HISS predicts that Cd₂Sn₂As₃Sb (C2) has a calculated widest gap in the density of states around E_F of 0.401 eV and a calculated gap between the highest occupied and lowest unoccupied levels of 0.401 eV. r2SCAN predicts that a neutral Pb-on-S antisite (Pb_{S}) (site 3 of 5) in Pb₃Cd₃S₅Se (P1) (periodic cell with 24 atoms) has a calculated widest gap in the density of states around E_F of 0.495 eV and a calculated gap between the highest occupied and lowest unoccupied levels of 0.000 eV. When undoped Ag2CdGeS4 (orthorhombic) is measured, the band gap is 2.32 eV. DD-RSH-CAM gives Hg substituting for Cd in Ag2CdGeS4 (Pmn21) (1 in 4) a calculated widest gap in the density of states around E_F of 2.125 eV and a calculated gap between the highest occupied and lowest unoccupied levels of 2.125 eV. r2SCAN gives a Cd-for-Hg substitution (Cd_{Hg}) in HgZn₂Se₃ (Cc) (1 out of 6) a calculated widest gap in the density of states around E_F of 0.952 eV and a calculated gap between the highest occupied and lowest unoccupied levels of 0.952 eV. evGW@r²SCAN predicts that a neutral P-on-As antisite (P_{As}) (site 1 of 3) in Ga₆PAs₅ (R3) (periodic cell with 24 atoms) has a calculated widest gap in the density of states around E_F of 1.750 eV and a calculated gap between the highest occupied and lowest unoccupied levels of 1.750 eV. HSE06 gives a neutral Nb vacancy (V_{Nb}) in Rb₂NbSeCl₅ (I4mm) (periodic cell with 36 atoms) a calculated widest gap in the density of states around E_F of 1.893 eV, a calculated gap between the highest occupied and lowest unoccupied levels of 1.893 eV, a cell spin magnetic moment of 1 Bohr magnetons and a maximum atom-resolved spin moment of 0.390 Bohr magnetons. HSE06 gives Ir substituting for Sb in Y3SbO7 (Cmcm) (1 in 4) a calculated widest gap in the density of states around E_F of 2.217 eV, a calculated gap between the highest occupied and lowest unoccupied levels of 1.781 eV, a cell spin magnetic moment of 2 Bohr magnetons and a maximum atom-resolved spin moment of 1.104 Bohr magnetons. PBEsol predicts that Mo substituting for W in Ba2ZnWO6 (Fm-3m) (1 in 4) has a calculated widest gap in the density of states around E_F of 2.573 eV and a calculated gap between the highest occupied and lowest unoccupied levels of 2.573 eV. HSE06 gives neutral interstitial Mg (Mgᵢ) in MgV₂O₆ (C2/m) (periodic cell with 27 atoms) (remark: doubtful: the cell isn't fully relaxed) a calculated widest gap in the density of states around E_F of 2.047 eV, a calculated gap between the highest occupied and lowest unoccupied levels of 2.047 eV, a cell spin magnetic moment of 2 Bohr magnetons and a maximum atom-resolved spin moment of 0.761 Bohr magnetons. As measured, undoped ZnSe0.5Te0.5 (alloy, F-43m) has a band gap of 2.3 eV. r²SCAN0 gives a neutral Te vacancy (V_{Te}) (site 3 of 4) in ordered ZnSe₀.₅Te₀.₅ (P3m1) (periodic cell with 48 atoms) a calculated widest gap in the density of states around E_F of 2.180 eV and a calculated gap between the highest occupied and lowest unoccupied levels of 2.180 eV. PBE0-1/3 predicts that a neutral Ba vacancy (V_{Ba}) (12-fold site) in Ba₂CuTeO₆ (C2/m) (periodic cell with 40 atoms) (remark: doubtful) has a calculated widest gap in the density of states around E_F of 2.571 eV. HSE06+D3(BJ) predicts that GeSbF5 (P1) has a calculated widest gap in the density of states around E_F of 5.573 eV and a calculated gap between the highest occupied and lowest unoccupied levels of 5.573 eV. HSE06 gives a neutral C-on-Si antisite (C_{Si}) (site 5 of 7) in TiSi₇C₈ (Cm) (periodic cell with 64 atoms) a calculated widest gap in the density of states around E_F of 2.464 eV and a calculated gap between the highest occupied and lowest unoccupied levels of 2.464 eV. TASK gives K₂SrThSe₄ (P2/m) a calculated widest gap in the density of states around E_F of 3.380 eV and a calculated gap between the highest occupied and lowest unoccupied levels of 3.380 eV. r2SCAN gives titanite-type CaGe₂O₅ (C2/c) a calculated widest gap in the density of states around E_F of 3.472 eV and a calculated gap between the highest occupied and lowest unoccupied levels of 3.472 eV. HSE06 gives a neutral Pb vacancy (V_{Pb}) in Pb₂AuI₇ (P1̄) (periodic cell with 30 atoms) (remark: doubtful) a calculated widest gap in the density of states around E_F of 1.435 eV. Experimentally, InSe (P63/mmc) has a band gap of 1.34 eV (as the energy of the lowest free exciton, at 17 K, by optical absorption, on a single crystal). LDA gives beta-InSe (P6₃/mmc) a calculated widest gap in the density of states around E_F of 0.268 eV and a calculated gap between the highest occupied and lowest unoccupied levels of 0.268 eV. HSE06 predicts that KYRuH6 (F-43m) has a calculated widest gap in the density of states around E_F of 3.666 eV and a calculated gap between the highest occupied and lowest unoccupied levels of 3.666 eV. PBEsol gives Zn substituting for Ga in GaSi3C3N (Pm) (1 in 4) a calculated widest gap in the density of states around E_F of 2.604 eV and a calculated gap between the highest occupied and lowest unoccupied levels of 0.000 eV. HSE06 predicts that SrCaSSe (R3m) has a calculated widest gap in the density of states around E_F of 3.128 eV and a calculated gap between the highest occupied and lowest unoccupied levels of 3.128 eV. DSH predicts that a neutral Ba vacancy (V_{Ba}) (site 1 of 2) in KBa₂TlI₆ (R3) (periodic cell with 30 atoms) (remark: doubtful: a hybrid seldom loses a moment, so this one has probably kept a false state from its start) has a calculated widest gap in the density of states around E_F of 3.655 eV, a calculated gap between the highest occupied and lowest unoccupied levels of 1.573 eV, a cell spin magnetic moment of 0.000 Bohr magnetons and a maximum atom-resolved spin moment of 0.283 Bohr magnetons. Experimentally, undoped MoO3 (Pnma) has an optical gap of 3.05 eV (direct edge, optical spectra). HSE06 predicts that a N-for-O substitution (N_{O}) (next to 1 Mo) in MoO₃ (Pnna) (1 out of 24) has a calculated widest gap in the density of states around E_F of 1.696 eV, a calculated gap between the highest occupied and lowest unoccupied levels of 1.696 eV, a cell spin magnetic moment of 1 Bohr magnetons and a maximum atom-resolved spin moment of 0.601 Bohr magnetons. HSE06 gives a neutral P vacancy (V_{P}) (site 1 of 3) in In₆P₅As (Pmm2) (periodic cell with 24 atoms) a calculated widest gap in the density of states around E_F of 0.371 eV and a calculated gap between the highest occupied and lowest unoccupied levels of 0.000 eV. HSE06 gives a neutral Si vacancy in Li2SrSiO4 (I-42m) (32-atom cell) a calculated widest gap in the density of states around E_F of 3.079 eV, a calculated gap between the highest occupied and lowest unoccupied levels of 2.205 eV, a cell spin magnetic moment of 4 Bohr magnetons and a maximum atom-resolved spin moment of 0.741 Bohr magnetons.